Task: estimate the AM05 result for TaCl3 (space group C2/m, No. 12) (remark: it relaxed far from the starting structure).
Answer: calculated lowest direct bandgap 0.35 eV

Task: estimate the r2SCAN0 result for monoclinic WO3 (space group P21/c, No. 14) (on the r2SCAN structure).
Answer: calculated lowest direct bandgap 3.91 eV
In experiments on WO3 (P21/c), the smallest direct gap is 3.5 eV (direct optical gap, photoelectrochemical).

Q: What does an optimally tuned hybrid with spin-orbit coupling give for scheelite-type MoSrO4 (space group I41/a, No. 88) (on the r2SCAN structure)?
A: The calculated lowest direct bandgap is 6.11 eV.

Task: estimate the G₀W₀@r2SCAN result for spinel CdIn2O4 (space group Fd-3m) (on the r2SCAN structure).
Answer: calculated lowest direct bandgap 2.81 eV

Q: What does HSE06 with spin-orbit coupling give for rock-salt LuN (on the r2SCAN structure)?
A: The calculated lowest direct bandgap is 1.43 eV.
As measured, it has a smallest direct gap of 1.6 eV (optical interband edge).

Task: estimate the HSEsol result for CaTa2O6 (space group Pnma).
Answer: calculated lowest direct bandgap 5.14 eV

Q: What does PBE0 give for TiCu3LiS4 (space group P-43m, No. 215) (on the r2SCAN structure)?
A: The calculated lowest direct bandgap is 3.76 eV.

Task: estimate the QSGW result for ZrSeS (space group P3m1, No. 156) (on the r2SCAN+rVV10 structure).
Answer: calculated lowest direct bandgap 2.46 eV